Computed values

- C19H18N2 in No. 2: r²SCAN+rVV10 cell volume per atom 9.1 Å^3/atom
- Cr1 Ga2 Hf6 in No. 189: DFT (r2SCAN) cell volume per atom 19.7 Å^3/atom
- C12H20Ge2O2 in No. 14: r²SCAN+rVV10 cell volume per atom 10.0 Å^3/atom
- Y2Rh4GaGe3 in P-4m2: DFT (r2SCAN) cell volume per atom 17.5 Å^3/atom
- Sr3CaAg4 in Pm: DFT (r2SCAN) cell volume per atom 30.4 Å^3/atom
- C2H4ONF in No. 2: r²SCAN+rVV10 cell volume per atom 8.5 Å^3/atom; vs experiment: volume 9.67 Å³/atom (diffraction)
- C17H20AlNS in No. 2: r²SCAN+rVV10 cell volume per atom 9.6 Å^3/atom
- Ac1 Be1 N3 Np1 in No. 11: DFT (r2SCAN) cell volume per atom 15.2 Å^3/atom